According to PET-OMat-S (machine-learned potential), body-centered tetragonal In (pressurized to 2 GPa) has an average volume per atom of 26.2 Å^3/atom. In the lab, In (I4/mmm) at ambient pressure shows a volume of 26.14 Å³/atom (diffraction).

According to DFT-LDA, YAlGe (Cmcm) has a computed band-gap energy of 0.00 eV.

At the DFT (PBEsol) level, NbAs (#187) shows a lowest q = 0 optical phonon frequency ν_opt (minus sign if imaginary) of 264.3 cm^-1.

At the revPBE level, galena (PbS) (#225) shows a computed minimum direct band gap of 0.696 eV. Experimentally, PbS (Fm-3m) has a smallest direct gap of 0.41 eV (rocksalt, 300 K).

According to r2SCAN0, InS (C2/m) (-0.5% biaxial strain in the (001) plane) has a computed minimum direct band gap of 3.075 eV. Experimentally, unstrained InS (Pnnm) has a smallest direct gap of 2.44 eV (single crystal, 300 K, optical measurements).

At the rigid-ion Morse (force field) level, Zr2GeSiO8 (#82) ((110) plane strained biaxially by +1.5%) shows an energy difference ΔE with respect to the unstrained lattice of 6.099 meV/atom and an average in-plane stress (σ_xx + σ_yy)/2 (tensile > 0) of 6.254 GPa.

According to DFT (PBE), In6As2PSb3 (#157) has a mass per unit volume of 5.272 g/cc, a mean nearest-neighbor separation of 2.693 angstrom, a length of lattice vector a of 7.787 angstrom, a unit-cell parameter c of 7.407 angstrom and a mean bond length between the In site and its 4 nearest neighbours of 2.764 angstrom.

According to DFT (PBEsol), HfRuMoN3 (I4mm) (at 16 GPa) has a length of lattice vector a of 3.049 angstrom, a unit-cell parameter c of 12.77 angstrom, a mass per unit volume of 11.68 g/cc, a mean nearest-neighbor separation of 2.068 angstrom, a minimum first-shell coordination distance d_min of Mo of 1.974 angstrom and a first-shell Mo bond distance (max.) of 1.974 angstrom.

At the PET-OMat-S (machine-learned potential) level, EuGe2-type CaSi2 shows an average volume per atom of 21.4 Å^3/atom. When CaSi2 (P-3m1) is measured, the volume is 22.25 Å³/atom (diffraction).

At the DFT-LDA level, RbHgBr3 (#221) shows a heat of formation of -1.28 eV/atom.

At the r2SCAN meta-GGA level, SnO2 (#152) shows a relative total energy (P6222 phase taken as zero) of -87.87 meV/atom.

At the DFT (PBEsol) level, hexagonal InGaO3 (P63/mmc) (at 3 GPa) shows an average volume per atom of 11.4 Å^3/atom. As measured, InGaO3 (P63/mmc) at ambient pressure has a volume of 11.42 Å³/atom (diffraction).